Computed values

cubic diamond (carbon), 1.5 GPa
functional: GGA-PBE
atomic volume: 6 A^3/atom
lab value: C (Fd-3m) at ambient pressure: volume = 5.67 Å³/atom (diffraction)

HfNbTi2Si4 in Pmmm
functional: LDA
density of states within about 0.2 eV of the Fermi energy: 0.584 states/eV per atom